Calculated properties

compound	symmetry	experimental value	functional	mean atomic volume [Å³/atom]
BaSr<sub>2</sub>(AsO<sub>4</sub>)<sub>2</sub>	R-3m, #166	-	DFT-r2SCAN	14
Nb<sub>3</sub>Ga	P4<sub>2</sub>/n, #86	Nb3Ga (Pm-3n): volume 17.21 Å³/atom (diffraction)	DFT-r2SCAN	18
monoclinic Ni3TmZn9	C2/m	-	DFT-r2SCAN	14
Ba<sub>2</sub>Cd<sub>3</sub>Bi<sub>4</sub>	Cmce, #64	-	DFT-r2SCAN	32
stannite Cu2HgGeTe4	I-42m	-	DFT-r2SCAN	29
Au<sub>2</sub>Ga<sub>2</sub>Sb	P6<sub>3</sub>/mmc, #194	-	DFT-r2SCAN	21
Sc<sub>3</sub>Bi<sub>2</sub>Te	Cmcm, #63	-	r²SCAN+rVV10	27
HoNiCu<sub>4</sub>	P-6m2, #187	-	DFT-r2SCAN	14
KAgS	Pnma, #62	-	DFT-r2SCAN	32
GdMg<sub>2</sub>Rh	Cmcm, #63	-	DFT-r2SCAN	22
KWN<sub>2</sub>	I-42d, #122	-	r²SCAN+rVV10	18
Ba<sub>3</sub>Ir(CN)<sub>3</sub>	P6<sub>3</sub>/m, #176	-	DFT-HSE06	21